Simulation summary

Formula, Space group, observed, Functional, Remark, Result
rocksalt NaI, -, bulk modulus 14.5 GPa, BLYP, -, bulk modulus 13 GPa
A15 AlMo3, -, a = 4.95 Å (A15), rev-vdW-DF2, -, lattice constant a 4.947 Å
C14 Mn2Nb, -, -, SCAN, -, volume 14.4 Å³/atom
blythite (Mn5Si3O12), -, -, r2SCAN+D4, -, theoretical band gap 0.98 eV
Li2WO6Te, P2_1/c, -, r2SCAN0, -, formation energy -1.97 eV/atom
rocksalt LaSb, Fm-3m, volume 34.35 Å³/atom (diffraction), B3LYP, -, volume 36.5 Å³/atom
LaV2Al20, Fd-3m, "a = 14.622 Å (CeCr2Al20-type cubic, powder, 300 K, X-ray diffraction)", PBE+D3, -, lattice constant a 14.401 Å
Al6BeO10, P2_1/c, -, DFT-r2SCAN, -, theoretical band gap 6.41 eV
GaBa2Se4, P2_1/c, -, revPBE, -, formation energy -1.41 eV/atom
Gd3Ga5O12, Ia-3d, "band gap 5.7 eV (garnet, 298 K)", DFT-PBE, -, theoretical least direct gap 3.13 eV
MnP-type PdGe, Pnma, -, revTPSS, -, formation energy -0.51 eV/atom
spinel CdCr2Se4, Fd-3m, -, revPBE+D3, D3 may have made this false, formation energy -0.64 eV/atom
ZnYCsSe3, Cmcm, "volume 29.82 Å³/atom (153 K, diffraction)", revPBE+D3, -, volume 29.3 Å³/atom
CdSiP2 chalcopyrite, -, formation enthalpy -108.8 kJ/mol, PBE+D3, -, formation energy -0.21 eV/atom
spinel Cr2MnS4, -, -, PBE0, -, theoretical band gap 2.64 eV
rocksalt YbS, -, zone-centre LO phonon 272 cm⁻¹ (IR), r2SCAN-L, "the same as its TO mode, since it is a metal in this method", LO phonon at Γ 222 cm⁻¹